Computed values

crystal & symmetry & theory & remark & result & observed \\
\hline
titanium(III) oxychloride (TiOCl) & #59 & r²SCAN+U & - & calculated Eg 1.4 eV & band gap = 2.0 eV (orthorhombic FeOCl type, optical spectroscopy) \\
Mn2Si2Zr & #139 & DFT (PBE) & - & crystallographic density Dx 5.91 g cm⁻³; decomposition energy (negative if stable) -13 meV per atom; cohesive energy 5.24 eV/atom; Fermi-level density of states 0.42 per eV per atom & - \\
Ag3AsSe3 & #161 & DFT (PBE) & - & V/N 25 Å³ per atom & volume = 23.06 Å³/atom (diffraction) \\
Ba2HfO6Pb & #155 & HSE06 hybrid DFT & - & ΔEf -2.6 eV/atom & - \\
AgIn5Se8 & #111 & HSE06 hybrid DFT & - & calculated smallest valence-to-conduction band separation at the same k-point 1.28 eV & band gap = 1.1 eV (polycrystal, UV-vis absorption edge) \\
gallium vanadate (GaVO4) & #82 & HSE06 hybrid DFT & - & calculated Eg 5.0 eV & - \\
Na2CdH4 & Fd-3m & r2SCAN meta-GGA & - & ΔEf -0.1 eV/atom & - \\
Bi3Ti5 & #193 & DFT (PBEsol) & - & ΔEf -0.1 eV/atom & - \\
ScRu2Be3 & P6/mmm & DFT (PBE) & - & crystallographic density Dx 5.93 g cm⁻³; cohesive energy 5.11 eV/atom; Fermi-level density of states 0.62 per eV per atom & - \\
Li5Cu2O4(O2)2 & Pm & DFT (PBE) & - & crystallographic density Dx 3.04 g cm⁻³; decomposition energy (negative if stable) 62 meV per atom; cohesive energy 3.80 eV/atom; Fermi-level density of states 0.23 per eV per atom & - \\
Sc2FeCo3 & R-3m & r2SCAN meta-GGA & - & max. atomic moment 2.60 Bohr magnetons; Js 0.70 T; abs((N_↑ − N_↓)/(N_↑ + N_↓)) at EF 51 %; energy change from FM to the most stable non-FM ordering 105 meV per magnetic atom & - \\
Cd2I2S & #156 & r²SCAN+D3 & - & crystallographic density Dx 5.38 g cm⁻³; decomposition energy (negative if stable) 95 meV per atom & - \\
NaH2BCO5 & #4 & G0W0 with the Bethe-Salpeter equation (from r²SCAN) & estimated for the indirect exciton, with the direct one at 6.50 eV & calculated optical gap E_opt from G_0W_0 plus the Bethe-Salpeter equation 6.26 eV & - \\
zabuyelite (lithium carbonate) & - & r2SCAN meta-GGA & - & crystallographic density Dx 2.12 g cm⁻³; decomposition energy (negative if stable) -230 meV per atom; cohesive energy 5.24 eV/atom & density = 2.11 g/cm³ (monoclinic) \\
CsK2S4Ta & #36 & r2SCAN meta-GGA & - & ΔEf -1.5 eV/atom & - \\
gadolinium sesquichloride (Gd2Cl3) & #12 & DFT (PBE) & - & V/N 29 Å³ per atom & volume = 26.74 Å³/atom (diffraction) \\